Lattice constant a, by material and method

Ba4Au3Ge20 (Pm-3n). Calculations give 10.97 Å with PBE, 10.67 Å with LDA and 10.78 Å with PBEsol. Experiment gives 10.797 Å (clathrate type I, 298 K).

Fe2BP3O12 (P63/m). Calculations give 8.15 Å with PBE, 8.087 Å with HSE06 and 8.084 Å with PBE0. In the lab it is 8.031 Å (293 K, diffraction).

SrHg2 (P6/mmm). Calculations give 5.021 Å with r2SCAN. Experiment gives 4.929 Å (diffraction).

AgNbO3 (P4/mbm). Calculations give 5.534 Å with r2SCAN and 5.495 Å with PBEsol. In the lab it is 5.582 Å (tetragonal P4/mbm, 733 K).

Ta3Ge (I-4). Calculations give 10.35 Å with r2SCAN. Experiment gives 10.36 Å (high-temperature, Fe3P type) and 10.342 Å (Fe3P type, X-ray powder diffraction).

A15 Ti3Sb. Calculations give 5.207 Å with r2SCAN, 5.22 Å with PBE and 5.151 Å with PBEsol. In the lab it is 5.213 Å (single crystal, 300 K, single-crystal X-ray diffraction), 5.217 Å (A15) and 5.219 Å (Cr3Si type (A15)).

Sr3Fe2O5Br2 (I4/mmm). Calculations give 3.881 Å with PBEsol and 3.925 Å with PBE+D3(BJ). In the lab it is 3.955 Å (diffraction) and 3.96 Å (powder XRD).

cheremnykhite (Pb3Zn3V2TeO14). Calculations give 8.636 Å with r2SCAN. In the lab it is 8.608 Å (293 K, diffraction).

melilite-type Sr2CdGe2OS6. Calculations give 9.476 Å with LDA, 9.59 Å with PBEsol and 9.685 Å with HSE06. In the lab it is 9.608 Å (single crystal, 296 K, single-crystal X-ray diffraction).

CsErS2 (R-3m). Calculations give 4.039 Å with PBEsol. In the lab it is 4.039 Å.

RbYbSe2 (R-3m). Calculations give 4.105 Å with PBEsol. Measurements give 4.137 Å (single crystal, 200 K, single-crystal X-ray diffraction).

Cs2SrV4O12 (P4/mmm). Calculations give 8.018 Å with PBE, 7.928 Å with r2SCAN and 7.901 Å with PBEsol. Measurements give 7.918 Å (diffraction) and 7.916 Å (diffraction).